DFT results

* TaVSn2S6TeSe (P3m1), +2.4% biaxial strain in the (0001) plane: DFT-LDA net magnetic moment 0.09 μB/atom
* PdTh₂ (I4/mcm, #140): DFT (PBEsol) lowest optical phonon at the zone centre (negative if imaginary) 62.82 cm⁻¹
* BiFeO₃ (R3c, #161), under biaxial strain of +0.5% in the (0001) plane: DFT (PBE) (remark: not the ground state) computed band gap 0.00 eV
* AlGaIn₂S₆ (P6̄m2, #187): SevenNet-l3i5 (machine-learned potential) bulk modulus 75 GPa
* O₆Sn₂TiZr (P4mm, #99): LAK (remark: doubtful: it includes the strain energy of another functional's geometry) energy relative to the Pmm2 structure -6.96 meV/atom
* Li₂NbO₇SrTa (P4/nmm, #129): MACE-MPA-0 (machine-learned potential) formation energy -2.86 eV/atom
* F₄KNaNi (I4mm, #107), under biaxial strain of +2.4% in the (001) plane: DFT (PBEsol) strain normal to the (001) plane -1.417 %
* HO₃PSn, two-dimensional crystal, +2.25% in-plane uniaxial strain perpendicular to the shortest lattice vector: DFT (PBEsol) electron affinity 2.03 eV
* MnMoP₂ (P3̄m1, #164), lattice parameters set to CrMnP₂ values: revPBE computed band gap 0.00 eV
* F₁₁TmV₂ (I4/mcm, #140): PBE+U formation energy -3.39 eV/atom
* CuAu-ordered GaInSb₂ (P4̄m2, #115), -0.8% uniaxial strain parallel to [100]: PET-OMat-S (machine-learned potential) energy relative to the unstrained cell 0.375 meV/atom, uniaxial stress, positive in tension -0.449 GPa
* Au₂In₂Ni₃ (Cm, #8): MACE-MPA-0 (machine-learned potential) volume 17.1 Å³/atom
* Co3GeSi2 (Cmmm), +1% biaxial strain in the (010) plane: DFT (PBEsol) volume 11.1 Å³/atom
* Si₂Sn₂Sr (P3̄m1, #164): DFT (PBE) density 4.634 g/cm³, mean distance to the nearest neighbour 2.818 Å, lattice constant a 4.760 Å, lattice constant c 6.961 Å, mean distance from the Sn site to its 4 nearest neighbours 2.786 Å
* Mg₇SeTe₆ (R3̄m, #166): PET-OMAD-S (machine-learned potential) elastic constant C44 35.12 GPa, Poisson's ratio (Hill average) 0.243, longitudinal speed of sound in a polycrystal 4.340 km/s, transverse speed of sound in a polycrystal 2.528 km/s, elastic Debye temperature 285.9 K
* Al₂CS (R3̄m, #166), -1% uniaxial strain parallel to [11̄00]: SevenNet-l3i5 (machine-learned potential) volume 12.5 Å³/atom
* Cl₆LaY (P6̄, #174), under biaxial strain of +3% in the (0001) plane: DFT (PBEsol) mean electron effective mass 2.28 m_e
* MoS₂Se₆W₃ (P3m1, #156), -1% uniaxial strain parallel to [11̄00]: rev-vdW-DF2 volume 20.1 Å³/atom
* GeO₈Si₂Sn (C2, #5), under biaxial strain of +1.5% in the (001) plane: PET-MAD-S 1.6 (machine-learned potential) energy relative to the unstrained cell 0.793 meV/atom, mean in-plane stress, positive in tension 0.567 GPa
* Fe2O3 (R-3c), -2% uniaxial strain along [0001]: MACE-MPA-0 (machine-learned potential) volume 10.8 Å³/atom; vs lab value: unstrained Fe2O3 (R-3c): volume 10.06 Å³/atom (diffraction)
* HfSe₈Sn₂Zr (C2, #5), under biaxial strain of -2% in the (010) plane: DFT (PBEsol) volume 29.6 Å³/atom
* Mg2Cu2S3Se (P3m1): SevenNet-l3i5 (machine-learned potential) formation energy -0.73 eV/atom
* gamma-Cl₂Zn: DFT-LDA elastic constant C33 44.03 GPa, elastic constant C44 15.86 GPa, Poisson's ratio (Hill average) 0.355
* Mg₃O₄Zn (Pm3̄m, #221): PBEsol+D3(BJ) volume 9.2 Å³/atom